We ran HSE06 on rhombohedral Hg1 Mg2 Te5 Zn2 in R3m, no. 160 (+4.5% shear strain between [0001] and [11-20]) and found that its calculated smallest direct gap is 1.416 eV, its total energy per atom referenced to zero strain is 2.883 meV/atom and its τ_shear is 0.638 GPa.
When trigonal Al1 O3 Sn1 in P-31m, no. 162 is calculated with MS-PBEl, the average volume per atom is 14.1 Å^3/atom.
We ran MACE-MPA-0 (machine-learned potential) on tetragonal As1 P3 Zr8 in I4mm, no. 107 and found that its compression modulus is 167 GPa.
When MgScCu in I4mm is calculated with HSE06, the average volume per atom is 19.1 Å^3/atom.
We ran r2SCAN on orthorhombic C2 Ge2 Pb3 Sn1 in Pmm2, no. 25 (-0.8% biaxial strain in the (001) plane) (remark: without LO-TO splitting) and found that its top zone-centre optical mode is 471 1/cm.
When cubic Ni2 O4 Pb1 in Fd-3m, no. 227 is calculated with HSE12, the maximum spin magnetic moment on a single atom is 1.762 Bohr magnetons.
When tetragonal Cu3 Ni1 Y4 in P4/mmm, no. 123 is calculated with PBEsol, the second-order elastic constant C33 is 134.3 GPa, the second-order elastic constant C44 is 37.37 GPa, the Voigt-Reuss-Hill Poisson ratio ν_VRH is 0.296, the longitudinal sound speed in the polycrystalline material is 4.579 km/s, the transverse acoustic velocity v_T in polycrystalline form is 2.465 km/s and the θ_D from elastic constants is 303.5 K.
When rhombohedral In4 N4 S1 Zn1 in R3m, no. 160 is calculated with BEEF-vdW (remark: without LO-TO splitting), the top zone-centre optical mode is 558 1/cm.
When tetragonal Ag2 Mg1 Sn1 Te4 in I-4, no. 82 (+2.4% uniaxial strain along [100]) is calculated with WC (remark: without LO-TO splitting), the top zone-centre optical mode is 255 1/cm.
When monoclinic Na1 O6 Sb1 Ti2 in C2/m, no. 12 is calculated with DD-PBE0, the calculated smallest direct gap is 3.582 eV.
When orthorhombic As1 In2 Sb1 in Pmm2, no. 25 is calculated with PET-OMAD-S (machine-learned potential), the average volume per atom is 31.3 Å^3/atom.
We ran PBEsol on trigonal Cs2 In1 S4 Sc1 in P-3m1, no. 164 and found that its lowest zone-center optical phonon frequency (negative if imaginary) is 45.08 1/cm, its mean electronic dielectric constant ε_∞ is 6.058, its zero-frequency electronic refractive index (directional average) is 2.461 and its signed birefringence (n_ε − n_ω) is -0.180.
We ran r2SCAN on trigonal C1 Hf2 N3 Ta2 in P3m1, no. 156 (on the lattice of Hf2Zr2CN3) and found that its resistivity ρ at 300 K is 99.6 micro-ohm cm.
In the lab, YCu2In (Fm-3m) shows a volume of 17.98 Å³/atom (diffraction). When Heusler YCu2In is calculated with r2SCAN, the average volume per atom is 17.9 Å^3/atom.
We ran HSE06 on monoclinic Cs2 Mo1 O2 S2 in C2/c, no. 15 (-3.6% biaxial strain in the (001) plane, other dimensions held) and found that its calculated smallest direct gap is 3.332 eV.
We ran PBEsol on tetragonal Al1 La1 N1 Y2 in P4/mmm, no. 123 and found that its transverse acoustic velocity v_T in polycrystalline form is 3.324 km/s and its θ_D from elastic constants is 387.1 K.
We ran SG4 on Ba3Pt3AlZn2In3 in Cm and found that its density of states within about 0.4 eV of the Fermi energy is 0.578 states/eV per atom.
We ran PBEsol on Ba2Eu2InGa3Al4 in I4mm and found that its compression modulus is 35 GPa.
We ran r2SCAN on Na3Li5Te4 in P-43m and found that its E_form is -1.15 eV atom⁻¹.
When hexagonal Ge1 Ta1 Ti1 in P-62m, no. 189 (on the lattice of ZrTiGe) is calculated with PBEsol (remark: doubtful: the average over energy may be far from the value at the Fermi level itself, and can even change the other way), the density of states within about 0.2 eV of the Fermi energy is 0.834 states/eV per atom.
When blue gold (AuIn2) (+1.6% uniaxial strain along [111]) is calculated with PBEsol+SOC, the density of states within about 0.2 eV of the Fermi energy is 0.346 states/eV per atom, the average band velocity magnitude at E_F is 10.82 10⁵ m/s and the uniaxial stress (tension positive) is 0.920 GPa.
When trigonal Ga1 Ge1 Sb1 in P-3m1, no. 164 is calculated with HSE12s+SOC, the density of states within about 0.2 eV of the Fermi energy is 0.027 states/eV per atom.
We ran PBEsol on cubic double perovskite Sr2AlNbO6 (remark: without LO-TO splitting) and found that its top zone-centre optical mode is 839 1/cm.
When rhombohedral Ag1 Mg5 in R32, no. 155 (on the lattice of Mg5In) is calculated with LAK, the density of states within about 0.2 eV of the Fermi energy is 0.289 states/eV per atom.
We ran HSE06 on orthorhombic Be1 O3 Zn2 in Imm2, no. 44 and found that its calculated energy gap is 3.56 eV.
When monoclinic Cu2 S1 Te2 in C2/m, no. 12 (-3% biaxial strain in the (001) plane) is calculated with r2SCAN, the cell length a is 16.22 angstrom, the lattice parameter b is 3.834 angstrom, the lattice parameter c is 7.135 angstrom, the mass per unit volume is 6.204 g/cm^3, the average nearest-neighbor distance ⟨d_NN⟩ is 2.385 angstrom and the shortest S–X distance (X in the first shell) is 2.235 angstrom.
When tetragonal Hf2 Sb3 Sn1 in P-4m2, no. 115 (+2.25% biaxial strain in the (100) plane) is calculated with r2SCAN, the density of states within about 0.2 eV of the Fermi energy is 0.353 states/eV per atom, the total energy per atom referenced to zero strain is 12.47 meV/atom and the average in-plane normal stress (+ tensile, − compressive) is 3.549 GPa.
When triclinic Al1 As6 B2 Ga1 In2 in P1, no. 1 (on the lattice of In2AlGaB2P6) is calculated with M06-SX, the calculated energy gap is 0.92 eV.
When rhombohedral Ge2 In1 Li1 O6 in R3, no. 146 is calculated with SevenNet-0 (machine-learned potential), the compression modulus is 142 GPa.
We ran r2SCAN on orthorhombic Ag3 Al2 Ga1 Li3 Sc3 in Imm2, no. 44 (-1% biaxial strain in the (001) plane) and found that its cell length a is 4.509 angstrom, its lattice parameter b is 13.53 angstrom, its lattice parameter c is 6.515 angstrom, its mass per unit volume is 5.038 g/cm^3, its average nearest-neighbor distance ⟨d_NN⟩ is 2.762 angstrom and its shortest Ga–X distance (X in the first shell) is 2.760 angstrom.
We ran HSE06 on tetragonal Cd4 S4 Te1 Zn1 in I-4, no. 82 and found that its calculated energy gap is 2.00 eV.
When trigonal Mo3 S4 Te4 Ti1 in P3m1, no. 156 (-0.5% uniaxial strain along [11-20]) is calculated with r2SCAN+D3(BJ), the calculated energy gap is 0.00 eV.